At the r2SCAN level, orthorhombic CuMgO2 (space group Cmme) shows a volume per atom of 9.3 Å3/atom.
According to r2SCAN, monoclinic Cd5S3Se2 (space group Cm) (+3% (001) biaxial strain) has a hole effective mass mh* harmonically averaged over directions of 0.296 m_e.
At the LDA level, Hf3Sn2Se6Te4 (space group P3m1) shows a N(E) within ~0.4 eV of EF of 0.323 states/eV per atom.
According to HSE06@PBE, MgZnO2 (space group Pmn21) (-1% uniaxial strain along [010]) has a calculated smallest valence-to-conduction band gap at the same k-point of 3.547 eV. Experimentally, MgZnO2 (alloy, P63mc) has a band gap of 4.5 eV (film).